Computed values

| Crystal | Symmetry | System | Theory | Remark | Result | measured |
|---|---|---|---|---|---|---|
| VRh6Ga | P4/mmm | Ir substituting for Rh (next to 8 Rh and 4 V), 1 in 24 | GGA-PBEsol | - | density of states within about 0.4 eV of the Fermi level 0.896 states/eV per atom | - |
| orthorhombic Ni<sub>5</sub>Si | Pmmn, No. 59 | - | WC | - | density of states within about 0.4 eV of the Fermi level 1.252 states/eV per atom; spin polarisation near the Fermi level -7.42 %; largest spin moment on one atom 0.095 μB | - |
| D022 NbAl<sub>3</sub> | - | - | SCAN+rVV10 | - | density of states within about 0.4 eV of the Fermi level 0.162 states/eV per atom | - |
| Cu2Sb-type MnAlGe | P4/nmm, No. 129 | - | GGA-PBEsol | - | density of states within about 0.4 eV of the Fermi level 0.557 states/eV per atom; spin polarisation near the Fermi level -38.93 %; largest spin moment on one atom 1.819 μB | ordered moment = 1.4 μB (powder, for Mn, neutron diffraction) |
| rhombohedral TiTaV<sub>2</sub>O<sub>6</sub> | R3, No. 146 | - | rMS-RPBEl | doubtful: the average over energy may be far from the value at the Fermi level itself, and can even change the other way | density of states within about 0.4 eV of the Fermi level 0.364 states/eV per atom | - |
| tetragonal Ca<sub>3</sub>Ni<sub>2</sub>O<sub>6</sub> | I4/mmm, No. 139 | - | GGA-PBEsol | - | density of states within about 0.4 eV of the Fermi level 0.423 states/eV per atom; spin polarisation near the Fermi level 14.52 %; largest spin moment on one atom 0.562 μB | - |
| rhombohedral La<sub>8</sub>P<sub>3</sub>NTe<sub>4</sub> | R-3m, No. 166 | neutral missing Te atom (V<sub>Te</sub>) (site 2 of 2), 32-atom host supercell | r2SCAN+SOC | - | density of states within about 0.4 eV of the Fermi level 0.472 states/eV per atom | - |
| tetragonal MgSc<sub>2</sub>Ru<sub>4</sub>Al | P4/mmm, No. 123 | neutral missing Mg atom (V<sub>Mg</sub>), 32-atom host supercell | r2SCAN-L | - | density of states within about 0.4 eV of the Fermi level 1.049 states/eV per atom | - |
| hexagonal HfMoN<sub>2</sub> | P-6m2, No. 187 | neutral native Mo interstitial (Mo<sub>i</sub>), 32-atom host supercell | HSE | - | density of states within about 0.4 eV of the Fermi level 0.326 states/eV per atom | - |
| NiAgCu12Ge2 | Imm2 | - | GGA-PBEsol | - | density of states within about 0.4 eV of the Fermi level 0.339 states/eV per atom; energy of mixing from AgCu6Ge and NiCu6Ge in the P-6m2 structure -0.301 meV/atom | - |
| hexagonal Ti<sub>5</sub>Si<sub>3</sub> | - | Cd-on-Si substitution (Cd<sub>Si</sub>), site fraction 1/12 | GGA-PBEsol | - | density of states within about 0.4 eV of the Fermi level 0.734 states/eV per atom | - |
| cubic V<sub>3</sub>W | Fm-3m, No. 225 | neutral missing W atom (Va<sub>W</sub>), 32-atom host supercell | r²SCAN | - | density of states within about 0.4 eV of the Fermi level 1.302 states/eV per atom | - |
| cubic SrPd<sub>4</sub>Ag | F-43m, No. 216 | Ca-on-Sr substitution (Ca<sub>Sr</sub>), site fraction 1/4 | GGA-PBEsol | - | density of states within about 0.4 eV of the Fermi level 0.597 states/eV per atom | - |
| monoclinic La<sub>4</sub>Cu<sub>8</sub>As<sub>5</sub>P | C2, No. 5 | - | GGA-PBEsol | - | density of states within about 0.4 eV of the Fermi level 0.476 states/eV per atom; energy of mixing from La2Cu4P3 and La2Cu4As3 in the I-4m2 structure 6.587 meV/atom | - |
| K2NbRuO6 | Fm-3m | neutral K vacancy, 30-atom cell | rMS-RPBEl | - | density of states within about 0.4 eV of the Fermi level 0.458 states/eV per atom | - |
| trigonal Pd<sub>2</sub>InS<sub>3</sub> | P-3m1, No. 164 | - | rMS-RPBEl | - | density of states within about 0.4 eV of the Fermi level 0.417 states/eV per atom | - |